Computed values

- TlPbSbO3 [P-1]: r²SCAN+rVV10 bulk modulus K 29 GPa
- KYPt2As2 [P63/mmc]: DFT (r2SCAN) bulk modulus K 67 GPa
- SrCaCu₂O₄ [#123]: r²SCAN+rVV10 bulk modulus K 136 GPa
- LiReO4 [F-43m]: DFT (r2SCAN) bulk modulus K 23 GPa
- CoPd₃Sn₄ [#6], spin-unpolarized: DFT (r2SCAN) bulk modulus K 115 GPa
- LiBiCl₄ [#88]: DFT (r2SCAN) bulk modulus K 40 GPa
- YRhPt₂ [#123]: DFT (r2SCAN) bulk modulus K 184 GPa
- layered LiCrO₂: r²SCAN+rVV10 bulk modulus K 142 GPa [experiment: bulk modulus 161 GPa (powder, 300 K, synchrotron X-ray diffraction in a diamond anvil cell with neon)]
- Rb₂Pb₂O₃ [#199]: r²SCAN+rVV10 bulk modulus K 26 GPa
- BeB₄ [#58], spin-unpolarized: DFT (PBE) bulk modulus K 211 GPa
- Sc₃OsAl₅ [#189]: DFT (r2SCAN) bulk modulus K 100 GPa
- ZrOsSi [Pnma]: DFT (PBE) bulk modulus K 205 GPa
- Ag₂LaLuS₄ [#7]: DFT (r2SCAN) bulk modulus K 50 GPa
- V4SnC3 [P63/mmc]: DFT (PBE) bulk modulus K 207 GPa
- W₂Co₂SiP [#63]: DFT (r2SCAN) bulk modulus K 305 GPa
- YMo₂Si₂C [#123]: DFT (r2SCAN) bulk modulus K 186 GPa
- BaRh₃In₂ [#191], spin-unpolarized: DFT (r2SCAN) bulk modulus K 107 GPa
- Ga₃O₃(PO₄) [#160]: DFT (r2SCAN) bulk modulus K 174 GPa
- KMgSn [#129]: DFT (r2SCAN) bulk modulus K 20 GPa
- orthorhombic Cu₂ZnSiS₄: DFT (r2SCAN) bulk modulus K 87 GPa
- CuPF6 [R-3]: DFT (r2SCAN) bulk modulus K 24 GPa
- LiGdIn [#194]: DFT (r2SCAN) bulk modulus K 45 GPa
- MgCoSi [P4122], no spin: DFT (r2SCAN) bulk modulus K 130 GPa
- CuGaSiSe₄ [#82]: r²SCAN+rVV10 bulk modulus K 51 GPa